Calculated properties

Crystal & Symmetry & System & experiment & Method & Volume [Å³/atom] \\
\hline
ζ′-Au$_{5}$Sn & - & uniaxial strain ε = +0.75% along [0001] & unstrained Au5Sn (R32): volume = 17.88 Å³/atom (diffraction) & HSE06 & 18.4 \\
CdPtSn$_{2}$O$_{6}$ & Cmmm & at 6 GPa & - & OFR2 & 12.2 \\
B1 indium nitride & - & uniaxial strain ε = -1.5% along [110] & unstrained InN (P63mc): volume = 15.39 Å³/atom (diffraction) & HSE06 & 12.4 \\
EuRhGa & P4/nmm & - & - & PBEsol & 21.0 \\
Ga2TeS & R3m & - & - & rev-vdW-DF2 & 26.4 \\
aluminum nitride (AlN) & Fm$\bar{3}$m & uniaxial strain ε = -0.8% along [111] & unstrained AlN (P63mc): volume = 10.43 Å³/atom (diffraction) & LDA & 8.1 \\
VGeSb & I4mm & - & - & N12 & 16.4 \\
Ta$_{2}$WTi & Fm$\bar{3}$m & - & - & LDA & 16.3 \\